DFT results

CoNi3Pd4 [R3m]
functional: EAM (force field)
average volume per atom: 13 Å3/atom

Ba2PbS3 [P-3m1], P-3m1 order with 17% unlike pairs
functional: PET-OMat-S (machine-learned potential)
average volume per atom: 31 Å3/atom

orthorhombic InB3N3P [Amm2], at 6 GPa
functional: GGA-PBEsol
average volume per atom: 12 Å3/atom

rhombohedral B2NSb [R3m]
functional: PET-OMAD-S (machine-learned potential)
average volume per atom: 12 Å3/atom

rock-salt ScSe [Fm-3m], -3% biaxial strain in the (111) plane
functional: rSCAN
average volume per atom: 20 Å3/atom
experimental value: unstrained ScSe (Fm-3m): volume 20.09 Å³/atom (diffraction)

orthorhombic Mg2HgZnSeTe3 [Pmm2]
functional: HSE
average volume per atom: 31 Å3/atom

rhombohedral CsRb3Gd4S8 [R-3m]
functional: HSE
average volume per atom: 29 Å3/atom

orthorhombic CBr2Se4 [Pna2_1], -0.75% uniaxial strain along [010]
functional: HSE06+D3
average volume per atom: 29 Å3/atom
experimental value: unstrained CBr2Se4 (Pna21): volume 26.82 Å³/atom (diffraction)

BaSrCl4 [P4/mmm]
functional: LDA
average volume per atom: 28 Å3/atom

hexagonal Ba2PtCuSb2 [P-6m2], +3% biaxial strain in the (0001) plane
functional: r²SCAN
average volume per atom: 31 Å3/atom

SrLaPt2P2 [P-3m1], +2% biaxial strain in the (0001) plane
functional: PET-OMat-S (machine-learned potential)
average volume per atom: 22 Å3/atom

α-HgS, -1.5% biaxial strain in the (11-20) plane
functional: HSE06+D3
average volume per atom: 25 Å3/atom
experimental value: unstrained HgS (P3221): volume 23.55 Å³/atom (diffraction)

tetragonal NiPt6In [P4/mmm], +2% biaxial strain in the (100) plane
functional: r²SCAN
average volume per atom: 15 Å3/atom

In2O3 [C2/m]
functional: r²SCAN
average volume per atom: 12 Å3/atom
experimental value: In2O3 (R-3c): volume 12.61 Å³/atom (diffraction)

wurtzite-derived Zn2PN3
functional: r²SCAN
average volume per atom: 10 Å3/atom

cubic SrCu4Sn [F-43m]
functional: GGA-PBEsol
average volume per atom: 16 Å3/atom

monoclinic La2Pd2Au3 [C2/m], -0.75% biaxial strain in the (010) plane
functional: GGA-PBEsol
average volume per atom: 21 Å3/atom

tetragonal CeSn [I4_1/amd]
functional: HSE
remark: doubtful: the run may have ended in a false, metastable or unconverged electronic or spin state
average volume per atom: 29 Å3/atom

cubic Tl3SbBr6 [Fm-3m]
functional: PET-OMat-S (machine-learned potential)
average volume per atom: 41 Å3/atom

tetragonal CaMoO4 [P4/nbm]
functional: PET-OMat-S (machine-learned potential)
average volume per atom: 13 Å3/atom
experimental value: CaMoO4 (I41/a): volume 12.99 Å³/atom (298 K, diffraction)

hexagonal Ca5Ir3S12 [P-62m], +0.8% uniaxial strain along [1-100]
functional: HSE
average volume per atom: 20 Å3/atom

Li2MgBr4 [Cmmm], +1.6% uniaxial strain along [010]
functional: SevenNet-0 (machine-learned potential)
average volume per atom: 24 Å3/atom

hexagonal TiPtSi [P-62m]
functional: SevenNet-l3i5 (machine-learned potential)
average volume per atom: 15 Å3/atom

tetragonal PdNiSn2 [P4mm], +3% biaxial strain in the (001) plane
functional: PET-OMat-S (machine-learned potential)
average volume per atom: 19 Å3/atom

monoclinic La2ScInO6 [P2_1/c], at 9 GPa
functional: GGA-PBEsol
average volume per atom: 13 Å3/atom

trigonal Ir2Rh3Ag [P3m1], -0.75% uniaxial strain along [0001]
functional: GGA-PBEsol
average volume per atom: 14 Å3/atom

tetragonal Mn2Ir3Zn [P4/mmm]
functional: MACE-MPA-0 (machine-learned potential)
remark: not the ground state
average volume per atom: 14 Å3/atom

inverse Heusler Mn2CoGe [F-43m], +2.4% uniaxial strain along [110]
functional: MACE-MPA-0 (machine-learned potential)
average volume per atom: 12 Å3/atom

rhombohedral ScCo2TaO6 [R3]
functional: GGA-PBEsol
remark: doubtful: the cells may be in different spin or electronic states, so their differences needn't come from the stated change
average volume per atom: 10 Å3/atom

orthorhombic In2Se [Fmm2], at 1.5 GPa
functional: PET-OMat-S (machine-learned potential)
average volume per atom: 28 Å3/atom

MgCu2SiTe3S [Pc]
functional: GGA-PBEsol
average volume per atom: 25 Å3/atom

monoclinic C6H4N2Se [P2_1/c]
functional: PET-OMAD-S+D3(BJ) (machine-learned potential)
average volume per atom: 11 Å3/atom
experimental value: volume 12.63 Å³/atom (291 K, diffraction)